First-principles data

crystal & space group & system & functional & remark & result & lab value \\
\hline
cubic ZnSe & - & ε_biax = -2% in the (001) plane & DFT-PBEsol & - & density 5.465 g cm⁻³; avg. NN distance rNN 2.425 angstrom; shortest center-to-vertex distance in the Zn coordination polyhedron 2.425 angstrom; longest center-to-vertex distance in the Zn coordination polyhedron 2.425 angstrom; relative change in the (001) interplanar spacing 2.380 % & unstrained ZnSe (stilleite, cubic, F-43m): density 5.263 g/cm³ (298 K, X-ray cell volume) \\
W2VN3 & P-6m2 & - & PET-OMat-S (machine-learned potential) & - & cell volume per atom 9.8 Å³ per atom & - \\
Pb4TeS3 & Pm-3m, cubic & - & DFT-PBEsol & - & cell volume per atom 27.7 Å³ per atom & - \\
MgCd2S3 & I-4m2, tetragonal & lattice parameters set to MgZn2S3 values & DFT-PBEsol & - & theoretical energy gap 2.07 eV & - \\
beta-Sn & - & ε_biax = +4.5% in the (001) plane & DFT-PBE & without LO-TO splitting & highest phonon wavenumber at q = 0 (without LO–TO splitting) 87 cm-1 & unstrained Sn (beta-Sn, body-centred tetragonal, I41/amd): highest zone-centre phonon 125.1 cm⁻¹ (300 K, Raman scattering) \\
cubic BAs & F-43m & - & PBE+D3(BJ) & - & cell volume per atom 13.6 Å³ per atom & volume 13.63 Å³/atom (diffraction) \\
BeTe & F-43m & +1.2% biaxial strain in the (110) plane & RPBE & - & theoretical minimum direct band gap 3.668 eV & unstrained BeTe (F-43m): smallest direct gap 4.1 eV (298 K) \\
MgCdSe2 & P3m1, trigonal & - & HSE06@PBE & - & theoretical energy gap 2.24 eV & - \\